orthorhombic As1 Ba2 Bi1 Zn1 (space group Ima2, no. 46) by PBE+D3 → theoretical electronic band gap 0.37 eV
trigonal ordered Cd₀.₅Hg₀.₅Se (space group P3m1, no. 156), (11-20) face, 6.6 Å film by PBE+D3(BJ) → theoretical electronic band gap 1.35 eV
2H-BaCoO₃ (space group P6₃/mmc, no. 194) by AM05 → theoretical electronic band gap 0.00 eV
1T-HfS₂ (space group P-3m1, no. 164), atomically thin sheet, 1 layer by PBE0@PBE → theoretical electronic band gap 2.80 eV [expt.: bulk HfS2 (P-3m1): band gap = 1.96 eV]
orthorhombic As1 Ca2 Li2 P1 (space group Pmm2, no. 25) by DFT-PBE → theoretical electronic band gap 0.25 eV
sinoite (Si₂N₂O), (010) face, 5.5 Å film by DFT (LDA) → theoretical electronic band gap 2.60 eV
monoclinic Ag1 P1 S3 (space group C2/m, no. 12), (010) face, 13.5 Å film by HSE06@PBE → theoretical electronic band gap 2.60 eV
perovskite BaZrS₃ (space group Pnma, no. 62) by DFT-PBEsol → theoretical electronic band gap 0.91 eV [expt.: band gap = 1.94 eV (powder)]
orthorhombic ordered Si₀.₅Ge₀.₅O₂ (space group C222₁, no. 20) by revPBE → theoretical electronic band gap 4.39 eV
tetragonal Bi1 In1 (space group P4/nmm, no. 129), (100) face, 7.3 Å film by DFT-PBEsol → theoretical electronic band gap 0.00 eV
SnSSe (space group Cm) by HSE06@PBE → theoretical electronic band gap 1.34 eV [expt.: SnSSe (alloy, P-3m1): band gap = 1.59 eV (nanostructure, diffuse reflectance)]
orthorhombic ordered Mg₀.₅Zn₀.₅Te (space group Pmc2₁, no. 26), (110) face, 7.8 Å film by DFT-PBE → theoretical electronic band gap 2.10 eV
rhombohedral Ge1 S3 Sn4 Te2 (space group R3m, no. 160) by DFT-HSE06 (remark: doubtful: the step to a band edge, which was taken from another method's bands, may not hold here) → theoretical electronic band gap 0.00 eV
hexagonal ordered Cd₀.₅Zn₀.₅ (space group P-6m2, no. 187), (11-20) face, 8.7 Å film by revPBE → theoretical electronic band gap 0.00 eV
Na3BiO4 (space group I-42m) by DFT-PBE → theoretical electronic band gap 1.55 eV [expt.: Na3BiO4 (monoclinic, P2/c): band gap = 2.61 eV (powder)]
Si-XII, (11-20) face, 16.4 Å film, hydrogen-capped by DFT-HSE06 → theoretical electronic band gap 0.81 eV [expt.: bulk Si (phase not stated): band gap = 1.12 eV (298 K, indirect, bulk)]